Simulation summary

La6Sn2TeSe3 (space group C2/m)
functional: r2SCAN+rVV10
electric field gradient (EFG) V_zz at tellurium nuclei: -3.86 ×10²¹ V/m²
Te quadrupolar asymmetry parameter η_Q: 0.90

Na6PbO5 (space group I4mm, tetragonal)
functional: r2SCAN shifted to the HSE06 gap
calculated offset of the absorption onset above the band gap: 0.51 eV
threshold energy for direct absorption of 10 per micrometer: 3.49 eV
589 nm absorption coefficient due to k-conserving transitions: 0.00 per μm
η_max of an ideal 0.5 μm thick solar cell (direct transitions only): 2.7 %

Fe2TiV3(PO4)6 (space group P1)
functional: r2SCAN+U shifted to the HSE06 gap
long-wavelength refractive index: 1.91
optical dielectric constant: 3.66
refractive index at a wavelength of 589 nm: 1.58
birefringence Δn at long wavelengths: 0.172
double refraction for 589 nm light: 0.455
threshold energy for direct absorption of 1 per micrometer: 1.55 eV

BaCaHfZrO6 (space group F-43m, cubic)
functional: r2SCAN
volume: 14.3 Å^3/atom

SeF (space group P1, triclinic)
functional: r2SCAN with spin–orbit coupling
spin splitting of the valence band: 160 meV
spin-splitting energy ΔE (CB): 43 meV

Sr5FeMo4O15 (space group P1)
functional: r2SCAN+U
hole mass m_h at 24 degrees from [10−1]: 1.7 m0
hole mass m_h at 7 degrees from [111]: 4.6 m0
hole mass m_h at 17 degrees from [1−10]: 41 m0

RbOCN (space group Ima2, orthorhombic)
functional: r2SCAN
electron density-of-states effective mass: 0.57 m0
effective density of states for electrons at room temperature: 1.1e+19 cm^-3
energy difference between the first and second conduction bands: 2.30 eV
hole mass: 4.2 m0
density of states effective mass of holes: 5.1 m0
effective density of states in the valence band at room temperature: 2.9e+20 cm^-3

K9BiP4S16 (space group P21212, orthorhombic)
functional: r2SCAN+rVV10 shifted to the HSE06 gap
threshold energy for direct absorption of 1 per micrometer: 2.95 eV
calculated offset of the absorption onset above the band gap: 0.06 eV
threshold energy for direct absorption of 10 per micrometer: 3.60 eV
589 nm absorption coefficient due to k-conserving transitions: 0.00 per μm
η_max of an ideal 0.5 μm thick solar cell (direct transitions only): 4.7 %

Hf4CuC3 (space group P63/mmc, hexagonal)
functional: r2SCAN
free-carrier plasma energy without interband screening: 3.17 eV
minimum unscreened plasma energy over polarizations: 2.74 eV
first (lowest) plasmon energy: 16.38 eV
absorptance averaged over the solar spectrum in the opaque limit: 47 %
daylight transmittance of a 10 nm film: 29 %
bandwidth of hyperbolic dispersion: 0.00 eV

MnFe2SnN (space group P4/mmm, tetragonal)
functional: r2SCAN
Mn 3d electron count per atom (filled states): 5.7
barycentre of the filled part of the Mn 3d band referenced to the Fermi energy: -3.02 eV
Fe 3d electron count per atom (filled states): 6.7
barycentre of the filled part of the Fe 3d band referenced to the Fermi energy: -2.82 eV
Sn 5s electron count per atom (filled states): 1.5
barycentre of the filled part of the Sn 5s band referenced to the Fermi energy: -8.63 eV

C11H11F3N2O4S (space group P-1, triclinic)
functional: r2SCAN+rVV10
electric field gradient (EFG) V_zz at sulfur nuclei: 1.96 ×10²¹ V/m²
S quadrupolar asymmetry parameter η_Q: 0.52
absolute value of the nuclear quadrupole coupling constant of sulfur: 3.29 MHz
highest ν_NQR(S): 1.72 MHz

Ag5InTe6 (space group C2/m, monoclinic)
functional: r2SCAN+rVV10
Ag 4d partial density of states at the Fermi level per eV per Ag atom: 0.13
In 5s partial density of states at the Fermi level per eV per In atom: 0.063
In 5p partial density of states at the Fermi level per eV per In atom: 0.091
Te 5s partial density of states at the Fermi level per eV per Te atom: 0.013
Te 5p partial density of states at the Fermi level per eV per Te atom: 0.60

Zr2Zn2Al (space group Cmmm)
functional: r2SCAN
shear modulus: 69.9 GPa
modulus of elasticity in tension: 174 GPa
Poisson ratio: 0.24
density ρ: 6.34 g/cc
bulk modulus (K): 113 GPa
universal elastic anisotropy index: 0.45

Ga2S3 (space group R-3m)
functional: r2SCAN+rVV10
shear modulus: 26.8 GPa
modulus of elasticity in tension: 67.7 GPa
Poisson ratio: 0.26
density ρ: 4.15 g/cc
bulk modulus (K): 35.1 GPa
universal elastic anisotropy index: 3.1
measured: Ga2S3 (Cc): bulk modulus = 49 GPa (powder, high-pressure X-ray diffraction data of Lai et al.); Ga2S3 (β): density = 3.63 g/cm³ (300 K)

HfZr2Ni2Pd2As4 (space group Pm, monoclinic)
functional: r2SCAN
stiffness matrix element C46: 2.7 GPa

CrB-type HfAl (space group Cmcm)
functional: r2SCAN
Hf 5d electron count per atom (filled states): 3.1
barycentre of the filled part of the Hf 5d band referenced to the Fermi energy: -1.71 eV
Al 3p electron count per atom (filled states): 2.3
barycentre of the filled part of the Al 3p band referenced to the Fermi energy: -2.89 eV